When the (101) surface of Nb4CoAs (space group P4/mcc) (5.9 Å film) is calculated with r2SCAN, the surface energy σ is 2.2 J m⁻².
We ran r2SCAN+D3(BJ) on Hf3ZrSeTe7 (space group #8) and found that its E_f is -1.1 eV atom⁻¹.
We ran SevenNet-l3i5 (machine-learned potential) on In substituting for Ga in Ba4SrGaAl5 (space group P-6m2) (1 in 4) and found that its substitutional energy is -0.4 eV.
We ran HSE06 on CaCu2S2 (space group #164) and found that its a-axis length is 3.934 Å, its lattice parameter c is 6.519 Å, its theoretical density is 4.396 g/cm3, its mean nearest-neighbour (NN) spacing is 2.484 Å and its smallest interatomic separation is 2.401 Å. As measured, it has a = 3.94, c = 6.523 Å (single crystal, single-crystal X-ray diffraction).
When a (001) film of NbRh (about 11 Å thick, with V for the outermost Nb) is calculated with HSE06 (remark: doubtful), the work function φ is 4.1 eV.
We ran r2SCAN on a neutral K vacancy (site 2 of 2) in K2InBiCl6 (space group R3) (30-atom cell) (remark: doubtful: the moment doesn't fit the electron count, so bands are partly filled on this k-mesh) and found that its total magnetic moment per cell is 0.778 μ_B and its largest local spin magnetic moment μ_spin is 0.267 μ_B.
When As substituting for In (As_{In}) in thortveitite-type indium germanate (space group #12) (1 in every 6 substituted) is calculated with B3LYP, the calculated largest gap near EF is 3.578 eV and the calculated gap between the highest occupied and lowest unoccupied levels is 3.578 eV. Experimentally, undoped In2Ge2O7 (C2/m) has a band gap of 4.43 eV.
We ran vdW-DF2 on Ba substituting for Rb (Ba_{Rb}) in RbBS3 (space group #14) (1 in every 8 substituted) (remark: doubtful: it includes the strain energy of another functional's geometry) and found that its substitutional energy is -0.8 eV.
When a neutral F interstitial in Hf2ZrTi2S10 (space group P-3m1) (45-atom cell) is calculated with rVV10, the calculated gap between the highest occupied and lowest unoccupied levels is 0.000 eV.
When Ni substituting for Zn (Ni_{Zn}) (site 4 of 5) in Sr2PtZn7 (space group #21) (1 in every 21 substituted) is calculated with r2SCAN+rVV10, the density of states within about 0.4 eV of the Fermi energy is 0.469 states/eV per atom.
We ran r2SCAN on Ta substituting for Ti (Ta_{Ti}) in TiMo2Si2C5 (space group #160) (1 in every 4 substituted) and found that its substitutional energy is 0.5 eV.
When the (100) surface of CaGa3Al (space group I4mm) (13.0 Å film) is calculated with r2SCAN, the mean nearest-neighbour (NN) spacing is 2.700 Å, the geometric slab thickness excluding atomic radii is 11.14 Å and the smallest interatomic separation is 2.473 Å.